DFT results

r2SCAN run on YAu2 [I4/mmm] finished: mean atomic volume = 20.9 Å³/atom
HSEsol run on Cu3YBa2O7 [Pmmm] finished: mean atomic volume = 12.9 Å³/atom [expt.: volume = 13.28 Å³/atom (diffraction)]
revPBE run on BaKB5O9 [P21/c] finished: mean atomic volume = 13.6 Å³/atom [expt.: volume = 12.29 Å³/atom (296 K, diffraction)]
LAK run on Ba6Al4B14O33 [P-1] finished: mean atomic volume = 12.7 Å³/atom [expt.: volume = 12.44 Å³/atom (290 K, diffraction)]
RPBE run on BaLiF3 [Pm-3m] finished: mean atomic volume = 14.0 Å³/atom
rVV10 run on CaCl2-type CaBr2 [Pnnm] finished: mean atomic volume = 32.6 Å³/atom [expt.: volume = 32.74 Å³/atom (diffraction)]
BEEF-vdW run on Ag3VO4 [C2/c] finished: mean atomic volume = 16.0 Å³/atom [expt.: volume = 14.55 Å³/atom (153 K, diffraction)]
rev-vdW-DF2 run on LiGaS2 [Pna21] finished: mean atomic volume = 20.1 Å³/atom [expt.: volume = 19.90 Å³/atom (diffraction)]
revPBE+D3 run on Tl6SeI4 [P4/mnc] finished: mean atomic volume = 37.2 Å³/atom [expt.: volume = 37.04 Å³/atom (diffraction)]
AM05 run on orthorhombic BaI2 [Pnma] finished: mean atomic volume = 42.1 Å³/atom [expt.: volume = 42.18 Å³/atom (diffraction)]
BEEF-vdW run on Rb3Sb2Br9 [P-3m1] finished: mean atomic volume = 40.0 Å³/atom [expt.: volume = 37.89 Å³/atom (diffraction)]
revPBE run on vysotskite (PdS) [P42/m] finished: mean atomic volume = 18.0 Å³/atom [expt.: volume = 17.08 Å³/atom (diffraction)]